Formula, Symmetry, Case, Functional, Remark, Result, measured
WS2, -, sheet, PBE, -, lattice constant a 3.200 Å; lattice constant b 5.723 Å; mean distance to the nearest neighbour 2.427 Å; height between the outermost atoms 3.492 Å; shortest distance from W to its first shell of neighbours 2.404 Å; longest distance from W to its first shell of neighbours 2.776 Å, -
zinc blende silicon carbide, -, -, r2SCAN+D3(BJ), -, volume 10.2 Å³/atom, volume = 10.35 Å³/atom (diffraction)
stannite Cu2HgSnSe4, I-42m, +3% uniaxial strain along [001], PBEsol, -, volume 24.3 Å³/atom, unstrained Cu2HgSnSe4 (I-42m): volume = 24.25 Å³/atom (diffraction)
orthorhombic Co3 Pd2 Ru1 Si3, #38, -, PBEsol, -, longest distance from Ru to its first shell of neighbours 3.050 Å, -
zinc blende aluminum arsenide, #216, +1.5% biaxial strain in the (001) plane, GW (G0W0 from PBE), -, calculated smallest direct gap 2.480 eV, unstrained AlAs (F-43m): smallest direct gap = 3.02 eV (at room temperature)
trigonal Mo1 S1 Se1, #156, -0.5% biaxial strain in the (0001) plane, GFN1-xTB (tight binding), doubtful: it relaxed to a cell whose proportions differ from the given one's by over 8%, "energy relative to the unstrained cell 0.481 meV/atom; mean in-plane stress, positive in tension -0.842 GPa", -
orthorhombic Pb7 S4 Se4 Sn1, #65, -1.5% biaxial strain in the (100) plane, PBE, -, calculated band gap 0.00 eV, -
ZrSiC2, P63mc, -2% biaxial strain in the (0001) plane, PBEsol, -, volume 12.7 Å³/atom, -
tetragonal Ba2 Fe1 Mo1 Se6, #87, -, AM05, doubtful: it includes the strain energy of another functional's geometry, energy of formation -0.93 eV/atom, -
cubic Al2 Fe1 Rh1, #225, on the lattice of LiRhAl2, PBEsol, doubtful, net moment 0.00 μB/atom, -
orthorhombic Pt1 Ru1 W2, #25, -, WC, doubtful: it includes the strain energy of another functional's geometry, energy of formation -0.12 eV/atom, -
CsTlF3, Fm-3m, -, LDA, -, mean electron mass 0.59 m_e, -
trigonal Hf2 Se8 Ti1 Zr1, #164, -1.2% biaxial strain in the (0001) plane, r2SCAN+D3(BJ), -, calculated band gap 0.18 eV, -
monoclinic Al2 As5 B1 In2, #8, -, PBEsol, -, shortest distance from As to its first shell of neighbours 2.078 Å; longest distance from As to its first shell of neighbours 2.635 Å, -
orthorhombic Ag1 Na1 Ni1 O2, #36, -, r2SCAN, -, largest spin moment on one atom 0.000 μB, -
orthorhombic Cd1 S1 Se1 Zn1, #25, -1% biaxial strain in the (010) plane, Stillinger-Weber (force field), -, "energy relative to the unstrained cell 2.069 meV/atom; mean in-plane stress, positive in tension -1.400 GPa", -
hexagonal C3 Ge1 Nb4, #194, -, revPBE, doubtful: it includes the strain energy of another functional's geometry, energy of formation -0.59 eV/atom, -
cubic O6 Pb1 Sr1 Ti2, #225, on the lattice of SrCaTi2O6, r2SCAN, -, calculated smallest direct gap 2.454 eV, -
tetragonal PZT 50/50, #124, -, LDA+U, -, mean electron mass 0.29 m_e, -
orthorhombic Br1 In2 P1, #31, -1.5% uniaxial strain along [100], r2SCAN+rVV10, "doubtful: the k-points may have missed a band edge, or a crossing of bands", calculated band gap 0.51 eV, -
trigonal S1 Se3 W1 Zr1, #156, -, rSCAN, doubtful: it includes the strain energy of another functional's geometry, energy of formation -0.96 eV/atom, -
MoPtS4, P-6m2, -, r2SCAN, doubtful: it includes the strain energy of another functional's geometry, energy of formation -0.35 eV/atom, -
Al6InN7, R-3m, -, PET-OMat-S (machine-learned potential), -, lowest optical phonon at the zone centre (negative if imaginary) 93.42 cm⁻¹, -
monoclinic Mo1 S4 Ta1, #12, -, PBE+D3(BJ), -, shortest distance from S to its first shell of neighbours 2.416 Å; longest distance from S to its first shell of neighbours 2.455 Å, -
BiSb3Se6, Cm, -, PBE+D3, -, energy of formation -0.29 eV/atom, -
Cd1 Mo1 O6 S1, -, nanosheet, PBEsol, -, calculated band gap 3.22 eV, -
tetragonal BST50, #99, +2.4% uniaxial strain along [100], r2SCAN+D3(BJ), -, lowest optical phonon at the zone centre (negative if imaginary) -221.6 cm⁻¹, -
rock salt zirconium nitride, -, -, PBE, without LO-TO splitting, top optical phonon 478 cm-1, -
L10 NiFe, -, +1% uniaxial strain along [100], SevenNet-0 (machine-learned potential), -, volume 11.4 Å³/atom, unstrained NiFe (P4/mmm): volume = 11.49 Å³/atom (diffraction)
trigonal Mo1 Sn1 Te4, #164, -, rev-vdW-DF2, -, density of states within about 0.2 eV of the Fermi level 0.803 states/eV per atom, -
trigonal Re2 S3 Se1, #156, -, PBE+D3(BJ), -, volume 17.4 Å³/atom, -
tetragonal Fe4 Ni3 Pt1, #139, -, PBEsol, -, volume 11.5 Å³/atom, -